Simulation summary

orthorhombic Ga2 Ge1 Na2 S6 [Fdd2] by revTPSS => volume per atom 24.1 A^3/atom [experimental value: volume 23.31 Å³/atom (293 K, diffraction)]